Computed values

Task: estimate the DFT (PBEsol) result for a (010)-oriented surface of ordered In$_{0.25}$Ga$_{0.75}$As$_{0.75}$Sb$_{0.25}$ (Cm) (d$_{slab}$ = 4.2 Å).
Answer: computed electronic band gap 1.41 eV

Q: What does HSE06@PBE give for a (010)-oriented surface of Ta$_{2}$O$_{5}$ (ditantalum pentoxide) (Cmmm) (d$_{slab}$ = 6.5 Å)?
A: The computed electronic band gap is 3.79 eV.
In the lab, bulk Ta2O5 (phase not stated) shows a band gap of 3.9 eV.

Task: estimate the r2SCAN meta-GGA result for Cr1 V1 (Pm-3m).
Answer: computed electronic band gap 0.00 eV

Task: estimate the r2SCAN meta-GGA result for monoclinic zirconium(IV) oxide.
Answer: computed electronic band gap 4.13 eV
In the lab, ZrO2 (P21/c) shows a band gap of 5.5 eV.